compound & space group & case & theory & cell volume per atom [A^3/atom] & measured \\
\hline
potassium hexabromoselenate & Fm-3m & - & PBEsol & 30.8 & volume 30.91 Å³/atom (diffraction) \\
SrAl2ZrO6 & P4/mmm & at 6 GPa & PBEsol & 9.7 & - \\
CaCl2-type vanadium dioxide & Pnnm & - & PBE & 10.0 & VO2 (P21/c): volume 9.84 Å³/atom (diffraction) \\
In3GaN4 & P3m1 & biaxially strained by +0.5% in the (0001) plane & PET-OMat-S (machine-learned potential) & 15.1 & - \\
TiAl3N4 & P-43m & - & PBE & 11.1 & - \\
1T-HfSe2 & P-3m1 & - & rev-vdW-DF2 & 25.3 & - \\
rhodochrosite (manganese(II) carbonate) & - & biaxially strained by -1% in the (10-10) plane & r²SCAN & 10.1 & unstrained MnCO3 (R-3c): volume 10.29 Å³/atom (295 K, diffraction) \\
TaNbP2 & P-6m2 & - & optB88-vdW & 16.2 & - \\
Ga7P2As5 & R3m & - & GFN1-xTB (tight binding) & 23.5 & - \\
ZrTaNbN3 & C2/c & -0.5% uniaxial strain along [001] & PBE & 11.2 & - \\
SrHfP2 & R-3m & at 1 GPa & LDA & 21.1 & - \\
tungsten disulphide & P63/mmc & biaxially strained by +2% in the (0001) plane & vdW-DF-cx & 18.3 & unstrained WS2 (P63/mmc): volume 17.68 Å³/atom (diffraction) \\
SiGe7 & P-43m & - & Tersoff (force field) & 22.3 & - \\
CoCu & R-3m & - & PBE & 11.5 & - \\
Ca4NiMoO8 & Cmmm & - & PBE+U & 12.8 & - \\
Ge5Si3 & Pmm2 & uniaxially strained by -0.75% along [100] & GFN1-xTB (tight binding) & 23.4 & - \\
rutile-type ferrous fluoride & - & uniaxially strained by +2% along [100] & WC & 12.0 & unstrained FeF2 (P42/mnm): volume 12.17 Å³/atom (diffraction) \\
CoPd & R-3m & biaxially strained by +1.5% in the (10-10) plane & PBEsol & 13.0 & - \\
Ag2Nb3S6Te & Amm2 & biaxially strained by +1.5% in the (001) plane & PBEsol & 19.3 & - \\
GeSiO4 & R-3m & - & SevenNet-0+D3(BJ) (machine-learned potential) & 19.0 & - \\
Ru2CuAl6 & C2/m & - & PBEsol & 13.8 & - \\
Sr2TiTaO6 & P4/mmm & - & PBEsol & 12.5 & - \\
hcp scandium & P63/mmc & at 3 GPa & revPBE & 24.0 & Sc (P63/mmc) at ambient pressure: volume 24.97 Å³/atom (diffraction) \\
NbW4MoC6 & P-6m2 & - & PET-OMat-S (machine-learned potential) & 10.7 & - \\